Calculated properties

monoclinic Al5BN3Sb3 in Cm, at p = 3 GPa by GGA-PBEsol → ρ 4.887 g/cm³, mean nearest-neighbour (NN) spacing 2.059 Å, average Sb-site bond length (4 nearest neighbors) 2.776 Å
cubic Cs2NaAlCl6 in Fm-3m, (001) in-plane biaxial strain of -3% by GGA-PBEsol → ρ 3.437 g/cm³, mean nearest-neighbour (NN) spacing 2.590 Å, shortest bond length from Cl to its first coordination sphere 2.303 Å, longest Cl–X distance (X = first-shell neighbor) 2.356 Å, lattice strain perpendicular to the (001) planes 2.040 %
orthorhombic Re2MoO9 in Cmmm by GGA-PBE → ρ 5.620 g/cm³, mean nearest-neighbour (NN) spacing 1.897 Å, lattice constant a 7.396 Å, length of lattice vector b 12.88 Å, c-axis length 3.800 Å, average Re-site bond length (6 nearest neighbors) 1.899 Å
orthorhombic Pb11Bi in Pmm2, [001] axis strained uniaxially by -0.8% by GGA-PBEsol → ρ 11.60 g/cm³
FeCo2Ni in Pmm2 by GGA-PBE → ρ 8.678 g/cm³, mean nearest-neighbour (NN) spacing 2.473 Å, lattice constant a 2.503 Å, length of lattice vector b 3.533 Å, c-axis length 5.030 Å, average Fe-site bond length (12 nearest neighbors) 2.513 Å
RbW2O6 in Fm-3m, +1.5% biaxial strain in the (001) plane by GGA-PBEsol → ρ 7.604 g/cm³, mean nearest-neighbour (NN) spacing 2.041 Å, shortest bond length from O to its first coordination sphere 1.932 Å, longest O–X distance (X = first-shell neighbor) 1.969 Å, lattice strain perpendicular to the (001) planes -0.414 %
orthorhombic ZrTaC2 in Pmmm by GGA-PBE → ρ 9.621 g/cm³, mean nearest-neighbour (NN) spacing 2.263 Å, lattice constant a 3.091 Å, length of lattice vector b 3.304 Å, c-axis length 5.004 Å, average C-site bond length (4 nearest neighbors) 2.263 Å
monoclinic stannic fluoride in P2/c by PBE+D3(BJ) → ρ 4.349 g/cm³, mean nearest-neighbour (NN) spacing 1.977 Å, lattice constant a 5.347 Å, length of lattice vector b 5.700 Å, c-axis length 5.218 Å, β angle of the conventional unit cell 110.8 deg [lab value: SnF4 (I4/mmm): density 4.975 g/cm³]
rhombohedral In4AlAs2Sb3 in R3m by GGA-PBEsol → ρ 5.382 g/cm³, mean nearest-neighbour (NN) spacing 2.678 Å, lattice constant a 4.437 Å, c-axis length 54.37 Å, average Al-site bond length (4 nearest neighbors) 2.685 Å
Sr2HfTiO6 in P4/mmm, P4/mmm order with 33% unlike pairs by GGA-PBE → ρ 6.230 g/cm³, mean nearest-neighbour (NN) spacing 2.153 Å
monoclinic ZrSi7C5Ge3 in Pm by GGA-PBEsol → ρ 4.375 g/cm³, mean nearest-neighbour (NN) spacing 2.003 Å, lattice constant a 5.870 Å, length of lattice vector b 3.092 Å, c-axis length 11.94 Å, β angle of the conventional unit cell 97.66 deg
rhombohedral Al4C2Sn in R3m by GGA-PBE → ρ 3.782 g/cm³, mean nearest-neighbour (NN) spacing 2.164 Å, lattice constant a 3.267 Å, c-axis length 35.73 Å, average Sn-site bond length (4 nearest neighbors) 3.144 Å
orthorhombic Hf4O7Te in Pmm2 by GGA-PBEsol → ρ 9.489 g/cm³, mean nearest-neighbour (NN) spacing 2.093 Å, lattice constant a 3.469 Å, length of lattice vector b 3.753 Å, c-axis length 12.82 Å, first-shell ⟨d⟩ at the Hf site 2.139 Å
trigonal Ni4SeTe3 in P-3m1, P-3m1-type order, 50% pairs of dissimilar atoms by GGA-PBE → ρ 8.152 g/cm³, mean nearest-neighbour (NN) spacing 2.604 Å, lattice constant a 3.952 Å, c-axis length 20.97 Å
orthorhombic CoCu3 in Cmmm by GGA-PBEsol → ρ 9.289 g/cm³, mean nearest-neighbour (NN) spacing 2.428 Å, lattice constant a 2.647 Å, length of lattice vector b 4.071 Å, c-axis length 8.283 Å, average Co-site bond length (14 nearest neighbors) 2.598 Å
hexagonal HfRhGe in P-62m by GGA-PBEsol → ρ 12.24 g/cm³, mean nearest-neighbour (NN) spacing 2.594 Å, lattice constant a 6.540 Å, c-axis length 3.891 Å, average Hf-site bond length (11 nearest neighbors) 2.909 Å [lab value: a = 6.591, c = 3.882 Å (X-ray powder diffraction)]